Computed values

Compound & Space group & System & Method & Calculated energy gap [eV] & observed \\
\hline
CrAg$_2$O$_4$ & No. 62 & on the r2SCAN structure & G0W0@HSE06 & 2.6 & band gap 1.75 eV (powder) \\